Simulation summary

AcMg3P3 (space group P63/mmc) / r²SCAN / total magnetic moment per atom: 0.00 Bohr magnetons per atom
orthorhombic Li5GeN3 (space group C2221) / r2SCAN+rVV10 / total magnetic moment per atom: 0.00 Bohr magnetons per atom
rhombohedral KLiFe2O4 (space group R3) / r²SCAN / E_f: -1.83 eV per atom
trigonal Sr6N3ICl2 (space group P-3m1) / DD-RSH-CAM with spin-orbit coupling / calculated electronic band gap: 3.59 eV
tetragonal Ta2Ni2Os (space group P4/mmm) / GGA-PBE / cell volume per atom: 14.4 A^3/atom
rhombohedral Co8Ni3Cu3 (space group R-3m) / r²SCAN (remark: the magnetic order is undecided) / total magnetic moment per atom: 1.19 Bohr magnetons per atom
triclinic CsP3O8 (space group P1) / r²SCAN / calculated electronic band gap: 5.65 eV
tetragonal Li3CuH5 (space group P4/mbm) / r²SCAN / calculated electronic band gap: 0.00 eV
Hg2GeSe4 (space group I-4) / G₀W₀@r2SCAN (with r2SCAN's spin-orbit coupling added) / calculated minimum direct band gap (G0W0+SOC): 1.24 eV / calculated energy of the minimum direct gap above Eg in G₀W₀ with SO coupling: 0.00 eV
tetragonal PtThO (space group I41/amd) / r²SCAN / cell volume per atom: 18.7 A^3/atom
orthorhombic Na2BeO2 (sodium beryllate) (space group Ibam), ion: Na, by: vacancy, directions: 1 / a learned potential (on structures that it relaxed and DFT didn't) / Em(V_Na) along the lowest-barrier path (MLIP): 0.00 eV
hexagonal MgAuGa (space group P-62m) / r²SCAN / bulk modulus B0: 86 GPa
hexagonal VReBr6 (space group P-62m) / r2SCAN+U+rVV10 / largest local moment: 2.16 Bohr magnetons / Js: 0.00 T / energy of the lowest non-ferromagnetic order relative to the ferromagnetic state: -75 meV per magnetic atom
tetragonal Zr6CdZn (space group P4/mmm) / GGA-PBEsol / cell volume per atom: 21.0 A^3/atom
tetragonal CuPdO2 (space group I41/amd) / r²SCAN / largest local moment: 0.53 Bohr magnetons / Js: 0.00 T / magnitude of the spin polarization at the Fermi level: 0.0 % / energy of the lowest non-ferromagnetic order relative to the ferromagnetic state: -21 meV per magnetic atom
trigonal Au3Cr2F12 (space group P-31m) / r2SCAN+U / mass per unit volume: 4.18 g/cm³ / decomposition energy ΔEd (compound minus competing phases): 74 meV per atom
tetragonal MgGa2Te4 (space group I-4) / HSEsol / total magnetic moment per atom: 0.00 Bohr magnetons per atom
rhombohedral Be2BO2N (space group R3m) / GGA-PBE / mass per unit volume: 3.13 g/cm³ / crystal binding energy relative to isolated atoms: 6.35 eV per atom
rocksalt nickel oxide / r²SCAN / mass per unit volume: 6.88 g/cm³ / decomposition energy ΔEd (compound minus competing phases): -98 meV per atom / crystal binding energy relative to isolated atoms: 4.91 eV per atom [lab value: density 6.8 g/cm³ (theoretical density), cohesive energy 915 kJ/mol (heats of formation)]
hexagonal Mg2CoNi3 (space group P63/mmc) / r²SCAN / cell volume per atom: 12.9 A^3/atom
cubic TiNbFe4 (space group F-43m), double counting: fixed, kelvin: 600 / PBEsol+DMFT at 600 K with a fixed double counting / percentage of magnetic-ion-derived states at the poorer edge of the DMFT gap Eg, reported as 0 if Eg is zero or set by a wide band: 0.0 %
cubic Ce2FeZn6 (space group Fm-3m) / r²SCAN / calculated electronic band gap: 0.00 eV
tetragonal Pt8Cu5Al2 (space group I-4) / r²SCAN / E_f: -0.41 eV per atom
cubic CsRbNi2F6 (space group Fm-3m) / HSE / largest local moment: 1.77 Bohr magnetons / Js: 0.00 T / energy of the lowest non-ferromagnetic order relative to the ferromagnetic state: -52 meV per magnetic atom
MgV2O4 (space group I41/amd) / r²SCAN / cell volume per atom: 10.5 A^3/atom [lab value: MgV2O4 (Fd-3m): volume 10.66 Å³/atom (diffraction)]
LiCo2BO4 (space group I-42m) / r²SCAN / E_f: -1.80 eV per atom
PbSbO2I (space group I4mm) / r2SCAN+rVV10 / total magnetic moment per atom: 0.00 Bohr magnetons per atom
Fe3Co4Ir (space group Im-3m) / r²SCAN / cell volume per atom: 11.9 A^3/atom
cubic CoPt2S4 (space group Fd-3m) / r²SCAN / total magnetic moment per atom: 0.00 Bohr magnetons per atom
monoclinic Sr2LaCl7 (space group P21/m) / HSE / calculated Eg^dir: 6.11 eV
trigonal Ca(OH)2 (calcium hydroxide) (space group P-3m1) / GGA-PBE / E_f: -1.89 eV per atom [lab value: formation enthalpy -986.1 kJ/mol (298.15 K, assessed experimental reference value)]
tetragonal LiSrCa (space group I4mm) / r²SCAN / E_f: 0.02 eV per atom